r²SCAN run on KPd2H2 (P-3m1) finished: V/N = 12.7 Å³ per atom
r²SCAN run on K4BeAs2 (R-3m) finished: V/N = 34.3 Å³ per atom [expt.: volume = 34.33 Å³/atom (diffraction)]
r²SCAN run on Co3P (Cmcm) finished: V/N = 11.2 Å³ per atom
PBE run on Cs2TlCrSe3 (C2/m) finished: V/N = 43.4 Å³ per atom
r²SCAN run on LiBeH3 (C2/c) finished: V/N = 7.8 Å³ per atom [expt.: LiBeH3 (Pnma): volume = 6.30 Å³/atom (diffraction)]
r²SCAN run on CrWI2Cl4 (P-1) finished: V/N = 31.2 Å³ per atom
r²SCAN run on Cs13Ag5F19 (P-1) finished: V/N = 24.1 Å³ per atom
PBE run on Sr2AlTaO6 (R-3) finished: V/N = 12.1 Å³ per atom
r²SCAN run on NaAgTa2O6 (R-3) finished: V/N = 13.2 Å³ per atom
r²SCAN run on KRu2Ge2 (I4/mmm) finished: V/N = 20.2 Å³ per atom
r²SCAN run on MgIr4Zn3 (P4/mmm) finished: V/N = 13.8 Å³ per atom
r2SCAN+rVV10 run on zinc hexathiohypodiphosphate (C2) finished: V/N = 21.6 Å³ per atom